Simulation summary

When ordered Cd0.5Zn0.5Se (R3m) is calculated with DFT (PBEsol), the calculated min. direct gap is 0.634 eV. When Cd0.5Zn0.5Se (alloy, F-43m) is measured, the band gap is 2.1 eV (experimental value quoted from Adachi's 2009 compilation). We ran DFT (PBEsol) on the (10-10) surface of L11 CuNi (film thickness 5.7 Å) (remark: doubtful) and found that its spin polarization ratio near the Fermi energy is -45.62 %. We ran SCAN on MoNb4TaW8 (Amm2) and found that its calculated band-gap energy is 0.00 eV. When a 2D slab of BrOSb is calculated with DFT (PBEsol), the ionization energy is 6.65 eV.